DFT results

According to r2SCAN+D3(BJ)-ATM, α-gallium phosphate [P3121] (+3% shear strain between [1-100] and [0001]) has a calculated minimum direct energy gap of 5.523 eV. Measurements on unstrained GaPO4 (P3121) find a band gap of 7.1 eV.
At the DFT (PBE) level, Ta4VC5 [R-3m] (+2% biaxial strain in the (0001) plane, other dimensions held) shows a mean nearest-neighbour (NN) spacing of 2.230 Å, a distance from vanadium to the closest atom in its first coordination shell of 2.190 Å and a largest V–ligand distance in the first coordination shell of 2.190 Å.
According to DFT-LDA, MgPb2S2Se [Immm] (-1.2% biaxial strain in the (001) plane) has an energy relative to the unstrained structure of 2.630 meV atom⁻¹ and a mean in-plane stress σ_∥ (positive = tensile) of -1.544 GPa.
According to SevenNet-0 (machine-learned potential), CuZn2CdO4 [Pm] (remark: without LO-TO splitting) has an ω_max(Γ) of 499 cm-1.
At the DFT (PBE) level, HoNi4Ga8 [I4/mmm] shows a mean atomic volume of 14.6 Å³/atom.
At the DFT-LDA level, CrPbO4 [Cmmm] (+0.5% biaxial strain in the (001) plane) shows a total magnetic moment per atom of 0.32 μB per atom.
According to rev-vdW-DF2, Ag2PbAsI [P3m1] has a lattice parameter along the a axis of 4.465 Å, a unit-cell parameter c of 8.029 Å, a calculated density of 7.484 g/cm^3 and a mean nearest-neighbour (NN) spacing of 2.755 Å.
At the MACE-MPA-0 (machine-learned potential) level, Pb2SO5 [C2/m] (-3% uniaxial strain along [010], other dimensions held) shows an energy relative to the unstrained structure of 3.159 meV atom⁻¹ and a uniaxial stress (+ tensile, − compressive) of -2.075 GPa.
According to PET-MAD-S 1.6+D3(BJ) (machine-learned potential), ordered Hf0.4Zr0.6O2 [R-3m] has a mean atomic volume of 10.8 Å³/atom.
At the DFT (PBE) level, scandium tantalate [P21/c] (-2.4% biaxial strain in the (001) plane) shows a lattice parameter along the a axis of 7.272 Å, a unit-cell edge length b of 5.069 Å, a unit-cell parameter c of 7.722 Å, a calculated density of 6.851 g/cm^3, a mean nearest-neighbour (NN) spacing of 1.947 Å and a distance from scandium to the closest atom in its first coordination shell of 2.028 Å.
According to DFT (PBE), zinc blende gallium phosphide [F-43m] (on the lattice of AlP) has a static k value of 12.9. Measurements on unstrained GaP (cubic, F-43m) find a static permittivity of 11.1.
At the DFT (PBE) level, Ca3PbF8 [P4/mmm] shows a bulk modulus B_0 of 74 GPa.
At the DFT (PBE) level, gamma-potassium nitrate (+3% uniaxial strain along [1-100], other dimensions held) shows a frequency of the lowest Γ-point optical mode (negative values denote imaginary frequencies) of 55.11 cm-1, a relative permittivity ε_r (electronic contribution, averaged over directions) of 2.102 and a directionally averaged long-wavelength refractive index of 1.450. Experiment gives unstrained KNO3 (orthorhombic nitre, Pnma) a refractive index of 1.44 (at 589 nm, mean refractive index).
According to rev-vdW-DF2, YIn3Al2N6 [Cm] has a mean atomic volume of 14.4 Å³/atom.
According to SevenNet-l3i5 (machine-learned potential), Hf2Zr2CN2 [R3m] has a frequency of the lowest Γ-point optical mode (negative values denote imaginary frequencies) of 65.71 cm-1.
At the PBE+D3(BJ) level, ordered ReS1.5Se0.5 [Pm] shows an enthalpy of formation of -0.43 eV per atom.
At the GW (G0W0 from PBE) level, indium(I) bromide [Cmcm] (+2% uniaxial strain along [100], other dimensions held) shows a calculated minimum direct energy gap of 2.138 eV. In experiments on unstrained InBr (Cmcm), the smallest direct gap is 2.33 eV (2 K, polarised reflection).
At the HSEsol level, LiNa2CuS2 [P-6m2] shows a calculated minimum direct energy gap of 1.833 eV.
At the DFT-LDA level, TaCoW2 [F-43m] (+3% biaxial strain in the (001) plane) (remark: not the ground state) shows an electronic density of states near the Fermi level (within about 0.2 eV) of 0.995 states/eV per atom, a ⟨v_F⟩ of 2.585 10⁵ m/s, a spin polarization ratio near the Fermi energy of -3.29 % and a largest single-site spin moment (m_max) of 1.011 μB.
According to DFT (PBE), ordered In0.75Al0.25As [Pmm2] (on the lattice of In3AlP4) has an electron band mass of 0.05 m₀.
At the DFT (PBEsol) level, In2PAs [P3m1] (remark: without LO-TO splitting) shows an ω_max(Γ) of 301 cm-1.
At the DFT (PBEsol) level, TaHfW2N4 [Pmm2] (Pmm2 order with 22% unlike pairs) shows a calculated band-gap energy of 0.00 eV.
At the r2SCAN meta-GGA level, La2Zn17 [R-3m] shows an enthalpy of formation of -0.29 eV per atom. In experiments on it, the formation enthalpy is -473 kJ/mol (give or take 0.036, at 298 K, by solution calorimetry in tin).
According to vdW-DF-cx, MgGeO2 [P4mm] has a frequency of the lowest Γ-point optical mode (negative values denote imaginary frequencies) of 100.5 cm-1.
According to SevenNet-0 (machine-learned potential), LuYAl2O6 [P4/mmm] has an enthalpy of formation of -3.20 eV per atom.
According to DFT (PBEsol), Ba3ZrRu2O9 [P63/mmc] (-2.4% biaxial strain in the (0001) plane) has a lattice parameter along the a axis of 5.621 Å, a unit-cell parameter c of 14.49 Å, a calculated density of 7.112 g/cm^3, a mean nearest-neighbour (NN) spacing of 2.146 Å, a distance from oxygen to the closest atom in its first coordination shell of 1.965 Å and a largest O–ligand distance in the first coordination shell of 2.060 Å. In the lab, unstrained Ba3ZrRu2O9 (P63/mmc) shows a = 5.783, c = 14.251 Å (diffraction).
According to HSE06@PBE, ordered MgGe0.5Sn0.5N2 [Pc] (+2% biaxial strain in the (001) plane) has a calculated band-gap energy of 2.56 eV.
At the TPSS level, Hf2TiNiSi4 [Pm] shows a calculated band-gap energy of 0.00 eV.
At the PBE+D3(BJ) level, InSb3SeTe5 [Cm] shows a mean distance d_avg of the 5 nearest atoms from the In site of 3.151 Å.
According to MACE-MPA-0+D3(BJ) (machine-learned potential), TiSn3Se8 [P-3m1] has a mean atomic volume of 24.8 Å³/atom.
At the HSE06 hybrid DFT level, CrSi2 [P6422] (+2.4% uniaxial strain along [0001]) shows a calculated band-gap energy of 1.44 eV. When unstrained CrSi2 (C40, P6222) is measured, the band gap is 0.35 eV (single crystal).
At the PBE+U level, Ca3CdCrO6 [R-3c] shows an enthalpy of formation of -2.62 eV per atom.